DFT results

Crystal; Space group; observed; Functional; Heat of formation [eV/atom]
SrSi; Cmcm; formation enthalpy -103.4 kJ/mol (powder, 298 K, Knudsen effusion mass spectrometry and weight loss); RPBE; -0.54
rock-salt ScAs; -; formation enthalpy -268 kJ/mol (298 K, thermochemical tables); PBE; -1.40